| crystal | space group | system | functional | volume [Å³/atom] | lab value |
|---|---|---|---|---|---|
| monoclinic Au₄BSi | C2/m | - | r2SCAN meta-GGA | 17.3 | - |
| triclinic C₆H₄F₄Br₂P₂ | P1̄ | at 1.5 GPa | r2SCAN+D3(BJ) | 13.8 | - |
| orthorhombic ZrSiO₄ (zirconium silicate) | Pmmm | - | r2SCAN meta-GGA | 10.6 | ZrSiO4 (I41/amd): volume 10.91 Å³/atom (diffraction) |
| orthorhombic CaO₆PbTi₂ | Amm2 | - | r2SCAN meta-GGA | 12.1 | - |
| cadmium silicon phosphide chalcopyrite | - | -1.5% biaxial strain in the (001) plane | HSE06 hybrid DFT | 21.0 | - |
| orthorhombic Hg₂Mg₃Se₂Te₃ | Imm2 | - | r2SCAN meta-GGA | 31.8 | - |
| monoclinic Ga₂SeTe₃Zn | C2 | - | DFT (PBEsol) | 28.1 | - |
| tetragonal CoNbSe₂ | P4̄m2 | +2.4% biaxial strain in the (001) plane | vdW-DF-cx | 20.9 | - |
| orthorhombic LuTaO₄ (lutetium tantalate) | Cmc2₁ | - | SevenNet-l3i5 (machine-learned potential) | 13.4 | LuTaO4 (P2/c): volume 11.92 Å³/atom (diffraction) |
| CuSbS2 | Pnma | at 3 GPa | r2SCAN meta-GGA | 19.9 | CuSbS2 (Pnma) at ambient pressure: volume 20.70 Å³/atom (diffraction) |
| rhombohedral CKNO | R3m | - | r2SCAN meta-GGA | 19.8 | - |
| orthorhombic As₂Ga₃P | Immm | - | rVV10 | 19.6 | - |
| orthorhombic As₆Ba₃Ir₃NiRu₂ | F222 | - | DFT (PBEsol) | 20.6 | - |
| tetragonal Nb₄Ta₅ | I4/mmm | -3% uniaxial strain along [001] | r2SCAN meta-GGA | 17.9 | - |
| Rb2MgZnF6 | Fm-3m | - | TPSSh | 13.9 | - |
| trigonal Pd₃S₈Sb₂ | P3̄m1 | - | HSE06+D3(BJ) | 23.8 | - |